| Crystal | Symmetry | System | Method | Remark | Result | lab value |
|---|---|---|---|---|---|---|
| Ga2Al4O9 | No. 165 | - | r2SCAN | - | volume 8.9 Å³ per atom | - |
| BaScCl5(131) | No. 15 | - | r2SCAN | - | surface energy 0.08 J/m² | - |
| Mg4Zr | No. 12 | - | r2SCAN | - | bulk modulus 49 GPa | - |
| GeSb4Se4 | P-3m1 | - | r2SCAN+rVV10 | - | shear modulus 22 GPa; Young's modulus 55 GPa | - |
| AgSn2Sb3 | Cc | (021) surface | r2SCAN+rVV10 | - | surface energy 0.54 J/m² | - |
| SrAu2In2 | No. 129 | - | r2SCAN | - | volume 25.0 Å³ per atom | SrAu2In2 (Pnma): volume = 24.10 Å³/atom (273 K, diffraction) |
| C11b Hf2Cu(001) | - | - | r2SCAN | on (001), next to Hf | energy of H2O's fragments side by side in r2SCAN -2.37 eV | - |
| Ag3Au5 | No. 65 | - | r2SCAN+rVV10 | - | shear modulus 29 GPa; Young's modulus 83 GPa | - |
| Ag2HgGeSe2S2 | No. 5 | - | HSE06 | - | volume 24.9 Å³ per atom | - |
| Mn5Ga6 | No. 12 | - | r2SCAN | - | largest atomic moment 3.54 μB; magnetisation 0.00 T; size of the spin polarisation at Fermi level 0.00 % | - |
| Ba3ZnIn(010) | No. 63 | - | RPBE | - | adsorption energy of N by RPBE -0.01 eV | - |
| BaCoSi2 | No. 63 | - | r2SCAN | - | density 5.04 g/cm³; energy above competing phases 296 meV/atom; cohesive energy 4.23 eV/atom; states at Fermi level 0.55 per eV per atom | - |
| Ca5Ni2Sb(001) | No. 140 | no spin | r2SCAN | - | work function 3.82 eV | - |
| InGaO3 II | - | - | r2SCAN+rVV10 | - | bulk modulus 202 GPa | - |
| Cu2HgGeSe2S2 | No. 5 | Ni_i center | the study of a defect (r2SCAN, against HSE06's band edges) | - | defect's formation energy in mid-gap, under the growth that favours it 1.58 eV; interstitial's formation energy in mid-gap, from its element 1.05 eV | - |
| Ca2Ga2GeO7 | No. 113 | - | r2SCAN | - | shear modulus 45 GPa; Young's modulus 117 GPa | - |
| Hf3Ir5B2 | No. 127 | - | r2SCAN+rVV10 | - | volume 14.3 Å³ per atom | volume = 14.25 Å³/atom (diffraction) |
| CdSnS | P21/m | - | r2SCAN+rVV10 | - | volume 24.9 Å³ per atom | - |
| Ta5Mo(102) | No. 123 | - | LDA | - | work function 4.64 eV | - |
| Y3Ge5 | Fdd2 | - | r2SCAN | - | density 6.08 g/cm³; energy above competing phases 0 meV/atom; cohesive energy 4.74 eV/atom; states at Fermi level 0.35 per eV per atom | - |
| CaMg4Sn2 | No. 166 | - | r2SCAN | - | magnetic moment 0.00 μB per atom | - |
| In2Te2S | Cc | - | r2SCAN+rVV10 | - | volume 32.3 Å³ per atom | - |
| BaBiBS4 | No. 12 | - | r2SCAN | - | density 4.50 g/cm³; energy above competing phases -4 meV/atom; cohesive energy 4.30 eV/atom | - |
| HfFeAl | Amm2 | (100) surface | r2SCAN | - | adsorption energy of H by r2SCAN -0.52 eV; adsorption energy of N by r2SCAN -1.92 eV; adsorption energy of H less that of N by r2SCAN 1.402 eV | - |